Calculated properties

According to DFT (r2SCAN), a S-on-F substitution (S_F) in alpha-quartz-type beryllium fluoride (substituted fraction x = 1/18) has a computed largest energy gap near the Fermi level of 4.438 eV and a computed energy of the lowest unoccupied state relative to the highest occupied state of 1.741 eV.
According to PBE0@PBE, an isolated sheet of Al₅GaSe₆ (aluminum gallium selenide) has a computed energy band gap of 3.40 eV.
According to DFT (PBE), a film with its surfaces parallel to the (001) planes of hafnium monocarbide (roughly 14 angstroms thick) has a density of electronic states g(E) within roughly 0.2 eV on either side of the Fermi level of 0.128 states/eV per atom.
According to r2SCAN+D3(BJ), an isolated sheet of rhombohedral Mo₃WS₄Se₄ (No. 160) (2 monolayers) (remark: doubtful) has an ionization potential (IP) of 4.67 eV.
According to DFT-LDA, the (001) surface plane of MoSi2-type Ti₂Zn (thickness t = 10.7 Å) has a density of electronic states g(E) within roughly 0.2 eV on either side of the Fermi level of 1.372 states/eV per atom.
At the DFT (PBE) level, rhombohedral La₂AlGaSe₆ (lanthanum aluminum gallium selenide) (No. 146) shows an atomic volume of 32.3 Å³/atom.
At the DFT (r2SCAN) level, a S-on-N substitution (S_N) (site 2 of 2) in monoclinic ScAl₅N₆ (scandium aluminum nitride) (No. 12) (substituted fraction x = 1/18) (remark: doubtful) shows a total spin moment ms of the cell of 0.257 Bohr magnetons and a maximum site-projected spin moment of 0.076 Bohr magnetons.
At the DFT (PBE) level, rhombohedral Al₃InO₆ (aluminum indium oxide) (No. 146) shows a static dielectric constant κ of 12.5.
According to DFT (PBEsol), trigonal strontium disilicide (No. 164) has an atomic volume of 22.9 Å³/atom. In experiments on SrSi2 (P4332), the volume is 23.26 Å³/atom (diffraction).
At the HSE06@PBE level, the (100) surface of Mg3H2Cl4 (I4/mmm) (3.6 Å film) shows an ionization potential (IP) of 8.37 eV.
At the DFT (PBEsol) level, Sb substituting for Te (site 4 of 4) in a sheet of Ga3Te2Se (1 in 12) (remark: doubtful) shows a total spin moment ms of the cell of 0.500 Bohr magnetons and a maximum site-projected spin moment of 0.063 Bohr magnetons.
At the DFT (PBE) level, the (010) surface plane of monoclinic zirconium dioxide (No. 14) (thickness t = 5.2 Å) shows an E_surf of 2.15 J m⁻². Experimentally, ZrO2 (monoclinic, P21/c) has a mean surface energy of 3.4 J/m² (surface enthalpy, anhydrous surface, averaged over facets, calorimetry on nanoparticles).
At the DFT (PBEsol) level, the (101̄0) surface plane of hexagonal-diamond germanium (No. 194) (H-passivated thin film, t = 6.9 Å) shows an ionization potential (IP) of 4.43 eV.
According to RPBE, the (11-20) surface of Zn5S3Se2 (R3m) (5.9 Å film) (remark: doubtful: it includes the strain energy of another functional's geometry) has an E_surf of 0.33 J m⁻².
According to WC, Co4HfZrGe4 (Cmmm) has a formation enthalpy of -0.45 eV/atom.
At the DFT (PBEsol) level, a Sn-on-Al substitution (Sn_Al) (site 1 of 3) in rhombohedral GaAl₃O₆ (gallium aluminum oxide) (No. 146) (substituted fraction x = 1/12) shows a computed largest energy gap near the Fermi level of 3.395 eV and a computed energy of the lowest unoccupied state relative to the highest occupied state of 0.000 eV. In experiments on GaAl3O6 (alloy, R-3c), the band gap is 7.88 eV (film, XPS energy-loss onset).